First-principles data

When AlSiGeNbO8 (I-4m2, No. 119) is calculated with MACE-MPA-0 (machine-learned potential), the volume per atom is 10.5 Å³ per atom.
When Sn2CTe6 (C222, No. 21) (at 2 GPa) is calculated with DFT-r2SCAN, the volume per atom is 40.2 Å³ per atom.
When α-SnO (+1.6% uniaxial strain along [001]) is calculated with DFT (LDA), the volume per atom is 16.5 Å³ per atom. Experimentally, unstrained SnO (P4/nmm) has a volume of 18.13 Å³/atom (296 K, diffraction).
When K3Sb2Cl9 (P321, No. 150) is calculated with MACE-MPA-0 (machine-learned potential), the volume per atom is 34.4 Å³ per atom.
We ran DFT-PBE on SnPb3Se2Te2 (C2/m, No. 12) and found that its volume per atom is 32.4 Å³ per atom.
When Ti3NbN4 (I4/mmm, No. 139) (+1% biaxial strain in the (110) plane) is calculated with GFN1-xTB (tight binding), the volume per atom is 8.6 Å³ per atom.
We ran DFT (LDA) on WC-type NbN (P-6m2) and found that its volume per atom is 10.5 Å³ per atom. As measured, NbN (P-6m2) has a volume of 10.44 Å³/atom (diffraction).
We ran PET-MAD-S 1.6 (machine-learned potential) on Pd4Al3Pb (R3, No. 146) and found that its volume per atom is 16.0 Å³ per atom.
We ran DFT-PBEsol on CuGa5Te8 (P-42m) and found that its volume per atom is 29.3 Å³ per atom.
When YSc3Sb4 (R-3m, No. 166) is calculated with DFT-r2SCAN, the volume per atom is 26.6 Å³ per atom.
We ran DFT-PBEsol on Na4Cr4PAs3 (Pmm2, No. 25) (+0.8% uniaxial strain along [001]) and found that its volume per atom is 18.5 Å³ per atom.
We ran DFT-PBE on Ga5Al3N8 (P3m1) and found that its volume per atom is 11.3 Å³ per atom.
When ordered Hf0.5Ti0.5O2 (Cm, No. 8) (+3% biaxial strain in the (010) plane) is calculated with DFT-PBE, the volume per atom is 14.2 Å³ per atom.
We ran PET-OMat-S (machine-learned potential) on PdPtGeSi (Pm, No. 6) (at 2.5 GPa) and found that its volume per atom is 15.7 Å³ per atom.
We ran DFT-PBEsol on W2Mn3Si (P63/mmc) and found that its volume per atom is 12.4 Å³ per atom.
When ordered Ga0.8Al0.2N (I-4m2, No. 119) (+0.75% biaxial strain in the (100) plane) is calculated with DFT-PBE, the volume per atom is 11.7 Å³ per atom.